Calculated properties

CaMgBi, (100) film, ~9 Å thick, indexed on the ordered crystal's axes, outermost Ca replaced by Sr by DFT-PBEsol => calculated E_gap 0.0 eV
RhPtGe2 in Pmn21, (010) surface, 16.6 Å film by DFT (LDA) => calculated E_gap 0.0 eV
(100)-oriented triclinic Pt4Cu5Al surface in #2, 8.4-Å-thick slab by DFT-HSE06 => calculated E_gap 0.0 eV
(101)-oriented tetragonal Y2ScCu3 surface in #123, 9.6-Å-thick slab by DFT-PBEsol => calculated E_gap 0.0 eV
Pt4Ag in C2/m by LDA (VWN) => calculated E_gap 0.0 eV
LaInOSe2 in P4/nmm, (101) surface, 7.8 Å film by HSEsol => calculated E_gap 2.2 eV
HfNbMn2 in Fm-3m, (110) surface, 4.3 Å film by DFT-HSE06 => calculated E_gap 0.0 eV
(11-20)-oriented rhombohedral Ba2MgAu6Si surface in #166, 6.7-Å-thick slab by DFT-HSE06 => calculated E_gap 0.0 eV
(010)-oriented monoclinic In2ZrF6 surface in #12, 11.6-Å-thick slab by HSE12s => calculated E_gap 3.8 eV
trigonal Sr2CdO3 in #164 by DFT-HSE06 => calculated E_gap 3.6 eV
Fe5Co3 in I4/mmm by DFT-PBEsol => calculated E_gap 0.0 eV
(110)-oriented rutile magnesium difluoride surface, 16.4-Å-thick slab by AM05 => calculated E_gap 5.7 eV; vs experiment: bulk MgF2 (P42/mnm): band gap 12.4 eV (reflectance)
(010)-oriented orthorhombic Y6RuRh5 surface in #65, 14.3-Å-thick slab by DFT-HSE06 => calculated E_gap 0.0 eV
RuRh8, (100) film, approximately 8 Å thick, {110} in cubic notation by HSEsol => calculated E_gap 0.0 eV
Ta2VO6 in P42/mnm, (100) surface, 4.8 Å film by DFT-HSE06 (remark: not the ground state) => calculated E_gap 2.5 eV
NaHClBr in Cm by TASK => calculated E_gap 7.3 eV
CsRbCaH4 in Cmcm by DFT-HSE06 => calculated E_gap 4.2 eV
tetragonal Sr4LiAg3Te4F4 in #121 by vdW-DF-cx => calculated E_gap 1.7 eV
Zr2Pt2Ga in C2/c by vdW-DF2 => calculated E_gap 0.0 eV
(11-20)-oriented rhombohedral PtAg2Cu4 surface in #160, 6.8-Å-thick slab by rev-vdW-DF2 => calculated E_gap 0.0 eV
orthorhombic Ta2Ti3Pt3 in #65 by DFT-PBEsol => calculated E_gap 0.0 eV
B11 TiAg in P4/nmm, (101) surface, 5.4 Å film by HISS => calculated E_gap 0.0 eV
CuAg3Hg2Si2S8 in P1 by DFT-HSE06 => calculated E_gap 1.7 eV
orthorhombic stannous telluride (SnTe) in #62 by DFT-HSE06 => calculated E_gap 0.5 eV; vs experiment: SnTe (phase not stated): band gap 0.3 eV (4 K, approximate)
Rb3RhH6 in Fm-3m, (110) surface, 12.2 Å film by DFT-HSE06 => calculated E_gap 3.2 eV
(110)-oriented cubic Sc2PtPd surface in #225, 13.8-Å-thick slab by DFT-HSE06 => calculated E_gap 0.0 eV
MgCu2Se2 in R-3m, (11-20) surface, 11.7 Å film by rev-vdW-DF2 => calculated E_gap 0.4 eV
monoclinic Hf2TaSSe5 in #8 by HSE12s => calculated E_gap 0.0 eV
(100)-oriented tetragonal LaPtPdAl2 surface in #129, 6.5-Å-thick slab by DFT-HSE06 => calculated E_gap 0.0 eV
Y4PdCu2Zn, (11-20) film, approximately 7 Å thick, {110} in cubic notation by DFT-HSE06 => calculated E_gap 0.0 eV
trigonal Na2ThAs2 in #164 by r2SCAN-L => calculated E_gap 1.5 eV
monoclinic Zr2Pt3Se10 in #12 by DFT (LDA) => calculated E_gap 0.4 eV